[DFT-r2SCAN] monoclinic AlPt4Si3 (Pm): theoretical density = 12.22 g/cm^3, cohesive energy of the solid = 5.85 eV per atom, electronic density of states at the Fermi level N(EF) = 0.196 per eV per atom
[r²SCAN+rVV10] triclinic PbCs2O2 (011) surface (P-1): surface energy γ = 0.20 J/m2
[an optimally tuned hybrid with spin-orbit coupling] rhombohedral NbBiBa2O6 (R-3): computed energy band gap = 3.02 eV [measured: NbBiBa2O6 (double perovskite, R-3): band gap = 2.8 eV (film, 300 K, UV-vis-NIR absorption)]
[r²SCAN+rVV10] orthorhombic Pd4Gd3Si4 (Immm): computed energy band gap = 0.00 eV